First-principles data

compound; symmetry; case; theory; remark; result; measured
zirconium silicate (ZrSiO₄); P-42₁m, No. 113; -; r2SCAN+D3(BJ)-ATM; -; bulk modulus K 241 GPa; ZrSiO4 (phase not stated): bulk modulus 228 GPa
NbV; Pm-3m; -; SCAN; -; "density of states within about 0.2 eV of the Fermi energy 1.755 states/eV per atom; average electron speed at the Fermi level 4.268 10⁵ m/s"; -
BiNbO4; Cmmm; -; HSEsol; -; computed minimum direct energy gap 2.336 eV; BiNbO4 (P-1): optical gap 3.36 eV (at an unstated temperature, by diffuse reflectance, on a polycrystal)
Mn₄Bi₃As; P-6m2, No. 187; -; vdW-DF-cx; -; magnetic moment per atom 1.71 μ_B/atom; -
AuCuSnBi; P2/m; +0.8% uniaxial strain along [010]; PBE; -; cell volume per atom 22.9 Å3/atom; -
ordered Mg₀.₂₅Cd₀.₇₅S₀.₅Se₀.₅; Cm, No. 8; -2% (001) biaxial strain; PBEsol; -; "lattice parameter a 13.62 Å; lattice parameter b 4.103 Å; c 7.380 Å; D_calc 4.751 g cm⁻³; average nearest-neighbor distance 2.517 Å; distance from sulfur to the closest atom in its first coordination shell 2.470 Å"; -
Pb₃HfTi₂O₉; Cmmm, No. 65; -; r²SCAN; doubtful; direction-averaged hole mass m_h (harmonic mean) 0.484 m_0; -
pyrite-type palladium diantimonide; -; -; LDA; -; computed E_gap 0.00 eV; band gap 0 eV (a metal, no gap)